Computed values

| Formula | Space group | Case | Functional | Remark | Result | lab value |
|---|---|---|---|---|---|---|
| hexagonal silver(I) chloride | P6_3mc | - | DFT (PBEsol) | - | atomic volume 25.5 Å³ per atom | AgCl (Fm-3m): volume = 21.33 Å³/atom (diffraction) |
| tetragonal Sc2InN3 | I4/mmm | -0.75% uniaxial strain along [110] | r2SCAN meta-GGA | - | computed band gap 0.94 eV | - |
| indium monosulfide | - | two-dimensional crystal | DFT-LDA | - | frequency of the lowest Γ-point optical mode (negative values denote imaginary frequencies) 43.69 cm-1 | - |
| In2SSe2 | P-3m1 | - | r²SCAN+D3(BJ) | - | E_form -0.69 eV per atom | - |
| cinnabar mercuric telluride | P3_121 | at 1 GPa | DFT (PBEsol) | without LO-TO splitting | highest optical phonon frequency at Γ 166 cm-1 | HgTe (zinc blende, F-43m): highest zone-centre phonon = 116 cm⁻¹ (film, 1.5 K, resonant Raman scattering) |
| MgBi2TiO6 | R-3 | +3% biaxial strain in the (0001) plane, other dimensions held | SevenNet-0+D3(BJ) (machine-learned potential) | - | energy difference ΔE with respect to the unstrained lattice 18.20 meV atom⁻¹; half-trace of the in-plane stress tensor (compression negative) 7.260 GPa | - |
| spinel zirconium(IV) nitride | - | - | DFT (PBE) | - | atomic volume 13.6 Å³ per atom | Zr3N4 (I-43d): volume = 10.94 Å³/atom (diffraction) |
| rhombohedral Ga2AsBr | R3m | - | DFT-LDA | - | hole conductivity effective mass (directional harmonic mean) 0.552 mₑ | - |
| monoclinic NbMo3C2N2 | Pm | -0.8% biaxial strain in the (010) plane | PET-MAD-S 1.6 (machine-learned potential) | - | atomic volume 10.5 Å³ per atom | - |
| cubic SrVO3 | Pm-3m | spins ferromagnetic | DFT (PBEsol) | doubtful | highest spin moment of any atom 0.255 Bohr magnetons | - |
| orthorhombic SrAg2ZrSe4 | Cmm2 | - | r2SCAN meta-GGA | doubtful: it relaxed to a cell whose proportions differ from the given one's by over 8% | hole conductivity effective mass (directional harmonic mean) 0.701 mₑ; Voigt–Reuss–Hill shear modulus 20.64 GPa; Young's modulus (Voigt–Reuss–Hill average) 53.74 GPa | - |
| copper | - | - | DFT (PBE) | - | density of states N(E) averaged over approximately EF ± 0.2 eV 0.308 states/eV per atom; average band velocity magnitude at EF 10.75 10⁵ m/s | - |
| tetragonal FePd3Cu3Al | P-4m2 | +2.4% biaxial strain in the (001) plane | DFT (PBE) | - | net magnetization 0.46 μ_B/atom | - |
| NaCl-type gadolinium monosulfide | - | +3% biaxial strain in the (11-20) plane | r2SCAN meta-GGA | - | net magnetization 0.00 μ_B/atom | - |
| tetragonal Pb4SnTe5 | I4/mmm | - | DFT (PBE) | - | hole conductivity effective mass (directional harmonic mean) 0.105 mₑ; Voigt–Reuss–Hill shear modulus 25.42 GPa; Young's modulus (Voigt–Reuss–Hill average) 62.60 GPa; second-order elastic constant C11 71.19 GPa; second-order elastic constant C12 40.66 GPa | - |
| monoclinic Rb2NaCo3F12 | C2/m | - | r2SCAN meta-GGA | - | highest spin moment of any atom 3.220 Bohr magnetons | - |